Computed values

epsilon-InSe in P-6m2 by r2SCAN+rVV10 (remark: without LO-TO splitting) -> ω$_{max}$(Γ) 229 cm^-1 [lab value: highest zone-centre phonon 226 cm⁻¹ (Raman scattering)]
CuIn3As2Se2 in P-4m2 by PET-MAD-S 1.6 (machine-learned potential) -> cell volume per atom 26 Å3/atom
chalcopyrite beryllium silicon nitride, +2.4% uniaxial strain along [001] by PBE0@PBE -> calculated direct gap E$_g$,dir 5.639 eV
orthorhombic TiGeO$_4$ in Cmmm, #65, -0.8% biaxial strain in the (001) plane by GW (G0W0 from PBE) -> calculated energy band gap 2.7 eV
Zr4Al3C6 in P63/mmc, +3.6% shear strain between [0001] and [11-20] by MACE-MPA-0 (machine-learned potential) -> E$_{strained}$ − E$_{unstrained}$ 7.506 meV per atom, tangential stress 5.378 GPa
orthorhombic La$_4$Se$_3$S$_2$O$_2$ in Amm2, #38, at 1 GPa by DFT-PBE -> maximum first-shell S–neighbour separation r$_{max}$ 2.749 Å, dilatation ΔV/V -2.613 %
tetragonal K$_2$TaNbO$_6$ in P4mm, #99, +1% biaxial strain in the (001) plane by revPBE (remark: doubtful) -> average electron effective mass 0.43 m₀
trigonal ordered Mg$_{0.5}$Zn$_{0.5}$O in P3m1, #156 by rigid-ion Morse (force field) -> modulus of rigidity (Hill average) 34.36 GPa, Young's modulus (Voigt–Reuss–Hill average) 94.92 GPa, relative total energy (Pmn21 phase taken as zero) -20.84 meV per atom
MgCdZn6S8 in P-42m by DFT-PBE -> bulk modulus 66 GPa
Mg3SiGe2N6 in P31c by PET-OMat-S (machine-learned potential) -> cell volume per atom 12 Å3/atom
hexagonal Ca$_2$Sc$_2$CAs$_2$ in P$\bar{6}$m2, #187, +1.2% uniaxial strain along [0001] by PET-MAD-S 1.6 (machine-learned potential) -> cell volume per atom 23 Å3/atom
trigonal ordered Hg$_{0.5}$Zn$_{0.5}$Te in P3m1, #156 by vdW-DF-cx -> calculated energy band gap 0.0 eV
tetragonal AgCuSn$_2$ in P4mm, #99 by rev-vdW-DF2 -> density ρ 8.265 g/cc, mean NN distance 2.818 Å, cell length a 3.208 Å, lattice parameter c 7.980 Å, average of the 13 shortest interatomic distances from the Sn site 3.255 Å
rhombohedral V$_2$CN in R$\bar{3}$m, #166 by DFT-r2SCAN -> near-Fermi-level density of states (DOS, window half-width ≈ 0.2 eV) 0.514 states/eV per atom, mean Fermi speed 3.953 10⁵ m/s
tetragonal SrSnHf$_2$O$_6$ in P4/mmm, #123, at 2 GPa by DFT (LDA) -> cell volume per atom 13 Å3/atom
SnPt$_2$TeS$_2$Se$_3$, 2D form by DFT-HSE06 -> calculated energy band gap 1.8 eV